Simulation summary

| Formula | Space group | Functional | Remark | Calculated band gap [eV] | expt. |
|---|---|---|---|---|---|
| ScBO2Se | Cmc21 | DD-r2SCANH with spin-orbit coupling | - | 3.16 | - |
| orthorhombic CsNbWO6 | Ima2 | r²SCAN | - | 3.51 | CsNbWO6 (alloy, Fd-3m): band gap 3.5 eV (diffuse reflectance) |
| orthorhombic Y3Ag | Pnma | rev-vdW-DF2 | - | 0.00 | - |
| orthorhombic Ba2Al2O5 | Pbca | HSE06 | - | 5.54 | - |
| tetragonal RbGdS4 | P4/nbm | r2SCAN+rVV10 | - | 1.42 | - |
| orthorhombic HoO(NO3) | Aem2 | HSE06 | 4f levels left out | 4.49 | - |
| monoclinic CaLu2Te4 | P2/m | HSE06 | - | 1.22 | - |
| orthorhombic Ag2HgSiS4 | Pna21 | G0W0 with spin-orbit coupling | - | 2.06 | - |
| rhombohedral ordered Cd0.8Zn0.2Te | R3m | HSE06 | - | 1.52 | Cd0.8Zn0.2Te (alloy, F-43m): optical gap 1.57 eV (300 K, transmission cut-on energy, optical transmission) |
| orthorhombic MgB4 | Pnma | GW (G0W0 from r2SCAN) | - | 0.79 | - |
| triclinic CsAs2Te4 | P1 | HSE06 | - | 1.10 | - |
| trigonal MgZn2P2 | P-3m1 | HSE06 | - | 1.25 | - |